DFT (r2SCAN) gives KCuThSe3 (space group Cmcm) a mean atomic volume of 27.9 Å³/atom. DFT (r2SCAN) predicts that V3N (space group I-42m) has a mean atomic volume of 10.5 Å³/atom. DFT (r2SCAN) predicts that CsSCN (space group Cm) has a mean atomic volume of 27.6 Å³/atom. In experiments on CsSCN (Pnma), the volume is 26.31 Å³/atom (diffraction). DFT (r2SCAN) gives KCuMnS2 (space group Cccm) a mean atomic volume of 20.3 Å³/atom. DFT (r2SCAN) gives Li4PdO4 (space group Pc) a mean atomic volume of 8.9 Å³/atom. hybrid DFT (HSE06) predicts that SnO2 (space group Cmmm) has a mean atomic volume of 12.2 Å³/atom. Measurements on SnO2 (P42/mnm) find a volume of 11.91 Å³/atom (diffraction). DFT (r2SCAN) gives LiPt2In (space group Fm-3m) a mean atomic volume of 15.5 Å³/atom. DFT (PBE) predicts that NaClO2 (space group C2/c) has a mean atomic volume of 16.3 Å³/atom.